NaMo3O6 [P21/m] | r2SCAN+rVV10 | volume per atom: 12 Å³ per atom
LiV2S4 [Pnnm] | r2SCAN | volume per atom: 17 Å³ per atom
RbCd4As3 [R-3m] | r2SCAN+rVV10 | volume per atom: 27 Å³ per atom; vs measured: volume = 26.70 Å³/atom (200 K, diffraction)
PtThO4 [P21212] | r2SCAN+rVV10 | volume per atom: 14 Å³ per atom
Mn3FeB4 [Imm2] | PBE | volume per atom: 8 Å³ per atom
HgBO2 [P-1] | r2SCAN+rVV10 | volume per atom: 15 Å³ per atom
ordered NpIn2.5Ga0.5 [Pbam] | r2SCAN | volume per atom: 24 Å³ per atom
NaC4 [P-3m1] | r2SCAN+rVV10 | volume per atom: 16 Å³ per atom
BiBeCl5 [C2/c] | r2SCAN+rVV10 | volume per atom: 25 Å³ per atom
Zr2NiAs [P21/m] | r2SCAN | volume per atom: 18 Å³ per atom
C5H8O4Se3 [P1] | r2SCAN+D3 | volume per atom: 13 Å³ per atom
CsHf3TlBi4 [P6/mmm], spin-unpolarized | r2SCAN | volume per atom: 34 Å³ per atom
Er2AuCl7 [C2] | vdW-DF3-opt2 | volume per atom: 28 Å³ per atom
Hf2TiB4 [Immm] | r2SCAN | volume per atom: 11 Å³ per atom
KNbMnH6 [C2/c] | r2SCAN | volume per atom: 12 Å³ per atom
RbKNaSb [F-43m] | r2SCAN+rVV10 | volume per atom: 34 Å³ per atom
Zn2In2S5 [R3m] | r2SCAN+rVV10 | volume per atom: 22 Å³ per atom; vs measured: volume = 22.00 Å³/atom (diffraction)
LuCrOSe2 [C2/m] | r2SCAN | volume per atom: 17 Å³ per atom
zirconium monobromide [P3m1] | r2SCAN+rVV10 | volume per atom: 25 Å³ per atom; vs measured: ZrBr (R-3m): volume = 24.86 Å³/atom (diffraction)
Fe3Zn [Pm-3n] | PBE | volume per atom: 12 Å³ per atom
LuRuO3 [Pnma] | r2SCAN | volume per atom: 11 Å³ per atom
RbNb2MoRe3Te6 [Pm] | r2SCAN | volume per atom: 30 Å³ per atom
lanthanum sulfate [C222] | r2SCAN | volume per atom: 17 Å³ per atom
Tl4MnS3 [P3m1] | r2SCAN | volume per atom: 30 Å³ per atom
nickel diselenide [Pa-3], spin-unpolarized | r2SCAN+rVV10 | volume per atom: 17 Å³ per atom; vs measured: NiSe2 (Pa-3): volume = 17.65 Å³/atom (diffraction)
Hf2AsTe [R3m] | r2SCAN | volume per atom: 22 Å³ per atom
LiCrTcO4 [C2221] | r2SCAN+U | volume per atom: 10 Å³ per atom
PdAs2 [Pnnm] | r2SCAN | volume per atom: 19 Å³ per atom; vs measured: PdAs2 (Pa-3): volume = 17.81 Å³/atom (diffraction)
KMnBr3 [Pnma] | r2SCAN+rVV10 | volume per atom: 28 Å³ per atom
sodium tetrachloromercurate [Imma] | r2SCAN | volume per atom: 25 Å³ per atom
BaCaMo2O8 [C2/c] | HSE06 | volume per atom: 19 Å³ per atom
CsKTl2F6 [F-43m], spin-unpolarized | r2SCAN | volume per atom: 22 Å³ per atom